DFT results

* monoclinic ordered Cd₀.₄Zn₀.₆O (Cm, No. 8), +2.4% strain applied along the [100] axis: HSE a-axis lattice constant 11.52 Å, unit cell dimension b 3.346 Å, c 8.270 Å, mass density 6.131 g/cm3, mean distance to the closest neighbouring atom 2.023 Å, shortest bond length from Zn to its first coordination sphere 1.969 Å
* tetragonal Cu₂InO₄ (I4₁/a, No. 88): r²SCAN a-axis lattice constant 5.496 Å, c 9.534 Å, mass density 7.055 g/cm3, mean distance to the closest neighbouring atom 1.921 Å
* hexagonal BaPtZn (P6̄m2, No. 187): r²SCAN a-axis lattice constant 4.420 Å, c 4.627 Å, mass density 8.438 g/cm3, mean distance to the closest neighbouring atom 2.849 Å
* AlB2-type zirconium boride: r²SCAN a-axis lattice constant 3.167 Å, c 3.553 Å, mass density 6.073 g/cm3, mean distance to the closest neighbouring atom 2.069 Å, shortest bond length from Zr to its first coordination sphere 2.549 Å, maximum distance from Zr to its first-shell neighbors 2.549 Å; vs expt.: a = 3.2, c = 3.5 Å (hexagonal), density 6.085 g/cm³
* CoNiTe2O2 (P4mm), +2.4% biaxial strain in the (001) plane: GGA-PBEsol a-axis lattice constant 3.784 Å, c 7.371 Å, mass density 6.371 g/cm3, mean distance to the closest neighbouring atom 2.113 Å, shortest bond length from Ni to its first coordination sphere 1.941 Å, maximum distance from Ni to its first-shell neighbors 1.941 Å
* tetragonal MnRh₂Al₃ (P4/mmm, No. 123), biaxially strained by +3% in the (110) plane: r²SCAN a-axis lattice constant 2.941 Å, c 9.654 Å, mass density 6.803 g/cm3, mean distance to the closest neighbouring atom 2.572 Å, shortest bond length from Mn to its first coordination sphere 2.659 Å, maximum distance from Mn to its first-shell neighbors 2.736 Å
* Na2LiInBr2Cl4 (P1): r²SCAN a-axis lattice constant 6.714 Å, unit cell dimension b 6.732 Å, c 7.681 Å, mass density 2.937 g/cm3, mean distance to the closest neighbouring atom 2.596 Å, shortest bond length from Br to its first coordination sphere 2.636 Å
* monoclinic SrTaP₂O₈ (C2/m, No. 12): GGA-PBEsol a-axis lattice constant 8.240 Å, unit cell dimension b 5.323 Å, c 7.403 Å, mass density 4.696 g/cm3, mean distance to the closest neighbouring atom 1.660 Å, β (conventional cell) 92.84 deg
* monoclinic V₃GaO₈ (Cm, No. 8), -2.4% strain applied along the [010] axis: r²SCAN a-axis lattice constant 12.07 Å, unit cell dimension b 3.581 Å, c 6.469 Å, mass density 4.359 g/cm3, mean distance to the closest neighbouring atom 1.772 Å, shortest bond length from O to its first coordination sphere 1.653 Å
* tetragonal TiRh₂Al₃ (P4/mmm, No. 123), biaxially strained by +1.5% in the (001) plane: r²SCAN a-axis lattice constant 2.990 Å, c 9.643 Å, mass density 6.445 g/cm3, mean distance to the closest neighbouring atom 2.618 Å, shortest bond length from Ti to its first coordination sphere 2.815 Å, maximum distance from Ti to its first-shell neighbors 2.990 Å
* orthorhombic MoP₂ (molybdenum diphosphide) (Cmc2₁, No. 36): r²SCAN a-axis lattice constant 3.163 Å, unit cell dimension b 11.20 Å, c 5.001 Å, mass density 5.922 g/cm3, mean distance to the closest neighbouring atom 2.267 Å, shortest bond length from Mo to its first coordination sphere 2.481 Å; vs expt.: a = 3.13, b = 11.12 Å (single crystal, single-crystal X-ray diffraction, on the paper's own axes)
* B-ditantalum pentoxide (C2/c, No. 15): r²SCAN a-axis lattice constant 12.82 Å, unit cell dimension b 4.867 Å, c 5.534 Å, mass density 8.753 g/cm3, mean distance to the closest neighbouring atom 1.890 Å, β (conventional cell) 103.8 deg; vs expt.: a = 12.785, b = 4.854, c = 5.528 Å (X-ray powder diffraction, on the paper's own axes); Ta2O5 (rhombic): density 8.2 g/cm³
* tetragonal ordered Ga₀.₈Al₀.₂N (I4̄m2, No. 119), at 4 GPa: r²SCAN a-axis lattice constant 3.148 Å, c 22.21 Å, mass density 5.670 g/cm3, mean distance to the closest neighbouring atom 1.920 Å, shortest bond length from Al to its first coordination sphere 1.884 Å, maximum distance from Al to its first-shell neighbors 1.884 Å
* Li2CdSiSe4 (I-4): HSE a-axis lattice constant 5.921 Å, c 11.11 Å, mass density 4.010 g/cm3, mean distance to the closest neighbouring atom 2.400 Å
* orthorhombic Rh₃PtAl₄ (Pmmm, No. 47), at 1.5 GPa: r²SCAN a-axis lattice constant 3.186 Å, unit cell dimension b 4.107 Å, c 8.211 Å, mass density 9.456 g/cm3, mean distance to the closest neighbouring atom 2.580 Å, shortest bond length from Al to its first coordination sphere 2.563 Å
* monoclinic Sc₆Sn₂SiTe₃ (C2/m, No. 12): r²SCAN a-axis lattice constant 7.126 Å, unit cell dimension b 12.33 Å, c 7.214 Å, mass density 5.094 g/cm3, mean distance to the closest neighbouring atom 2.828 Å, β (conventional cell) 109.2 deg
* monoclinic Zn₆Te₅S (Cm, No. 8), biaxially strained by +2% in the (001) plane: r2SCAN+D3(BJ) a-axis lattice constant 7.431 Å, unit cell dimension b 12.87 Å, c 7.329 Å, mass density 5.349 g/cm3, mean distance to the closest neighbouring atom 2.544 Å, shortest bond length from Te to its first coordination sphere 2.628 Å
* hexagonal SiO₂ (silicon(IV) oxide) (P6₃22, No. 182): r²SCAN a-axis lattice constant 5.036 Å, c 8.565 Å, mass density 2.121 g/cm3, mean distance to the closest neighbouring atom 1.606 Å; vs expt.: a = 5.01 Å (β-tridymite (intermediate)); SiO2 (amorphous, fused quartz fiber): density 2.2 g/cm³
* tetragonal Ga₂AlAs₃ (I4̄m2, No. 119): r²SCAN a-axis lattice constant 4.014 Å, c 16.98 Å, mass density 4.750 g/cm3, mean distance to the closest neighbouring atom 2.454 Å, shortest bond length from Ga to its first coordination sphere 2.454 Å, maximum distance from Ga to its first-shell neighbors 2.459 Å
* Ca6S5Se (C2/m): r²SCAN a-axis lattice constant 7.026 Å, unit cell dimension b 12.17 Å, c 7.025 Å, mass density 2.814 g/cm3, mean distance to the closest neighbouring atom 2.839 Å, β (conventional cell) 109.5 deg
* LaTaN2O (Ima2): GGA-PBEsol a-axis lattice constant 7.861 Å, unit cell dimension b 5.766 Å, c 5.739 Å, mass density 9.291 g/cm3, mean distance to the closest neighbouring atom 2.092 Å
* CaMg3 (P63/mmc): r²SCAN a-axis lattice constant 6.834 Å, c 5.298 Å, mass density 1.751 g/cm3, mean distance to the closest neighbouring atom 3.266 Å
* trigonal Cd₂Zn₄Se₃Te₃ (P3m1, No. 156): r²SCAN a-axis lattice constant 4.267 Å, c 21.04 Å, mass density 5.537 g/cm3, mean distance to the closest neighbouring atom 2.569 Å
* trigonal ZrTa₅C₆ (P3̄m1, No. 164): r²SCAN a-axis lattice constant 3.181 Å, c 15.60 Å, mass density 12.98 g/cm3, mean distance to the closest neighbouring atom 2.238 Å